{"compound": "N3 Sr1 W1", "space_group": "P2₁/c", "method": "r²SCAN", "volume [Å³/atom]": 17.6}
{"compound": "F6 Mn1 Ni1", "space_group": "R3̄", "method": "HSE06", "volume [Å³/atom]": 12.2}
{"compound": "F7 K1 Sc2", "space_group": "Cmmm", "method": "r2SCAN+rVV10", "volume [Å³/atom]": 13.8}
{"compound": "orthorhombic barium chloride", "method": "r²SCAN", "volume [Å³/atom]": 29.6, "lab value": "volume 29.24 Å³/atom (diffraction)"}
{"compound": "Al1 Fe5 Mn2", "space_group": "I4/mmm", "method": "r²SCAN", "volume [Å³/atom]": 12.4}
{"compound": "C1 Sc3 Zn1", "space_group": "Pm3̄m", "method": "r²SCAN", "volume [Å³/atom]": 18.1}
{"compound": "Al1 Cu2 In1 Se4", "space_group": "I4̄", "method": "HSE06", "volume [Å³/atom]": 23.4}
{"compound": "WCr22C6", "space_group": "Fm-3m", "method": "r²SCAN", "volume [Å³/atom]": 10.6}
{"compound": "magnesium zirconate (MgZrO₃)", "space_group": "R3̄", "method": "r²SCAN", "volume [Å³/atom]": 11.6}
{"compound": "ordered Na₀.₈Li₀.₂F", "space_group": "Immm", "method": "r²SCAN", "volume [Å³/atom]": 11.4}
{"compound": "Br1 Cu6 I5", "space_group": "P3m1", "method": "r2SCAN+rVV10", "volume [Å³/atom]": 25.4}
{"compound": "Co1 In4", "space_group": "Im3̄m", "method": "r²SCAN", "volume [Å³/atom]": 22.9}
{"compound": "Li2 N5 Ta3", "space_group": "C2/m", "method": "r²SCAN", "volume [Å³/atom]": 9.9}
{"compound": "Ag1 Cu1 Ga2 Se4", "space_group": "I4̄", "method": "HSE06", "volume [Å³/atom]": 23.6}
{"compound": "F2 O2 Sr2", "space_group": "C2/m", "method": "r2SCAN+rVV10", "volume [Å³/atom]": 15.3}
{"compound": "CsMgCl3", "space_group": "P63/mmc", "method": "r2SCAN+rVV10", "volume [Å³/atom]": 27.4}
{"compound": "Al2 As3 Ga1", "space_group": "Cc", "method": "r²SCAN", "volume [Å³/atom]": 22.9}
{"compound": "Cu1 S1 Sb1", "space_group": "Pnma", "method": "r2SCAN+rVV10", "volume [Å³/atom]": 22.1}
{"compound": "Eu1 Hg2 Pd1", "space_group": "Cmcm", "method": "r2SCAN+rVV10", "volume [Å³/atom]": 22.5}
{"compound": "ScHfSi2", "space_group": "Amm2", "method": "r²SCAN", "volume [Å³/atom]": 17.4}
{"compound": "RbBaP₃O₉·3H₂O", "space_group": "P1̄", "method": "r2SCAN0", "volume [Å³/atom]": 12.5}
{"compound": "GaAlSb2", "space_group": "R3m", "method": "r²SCAN", "volume [Å³/atom]": 29.2}
{"compound": "Ga1 Hf3 N2", "space_group": "P6₃/mmc", "method": "r²SCAN", "volume [Å³/atom]": 14.1}
{"compound": "Na1 Sb1 Sn1 Te3", "space_group": "P3m1", "method": "r2SCAN+rVV10", "volume [Å³/atom]": 31.5}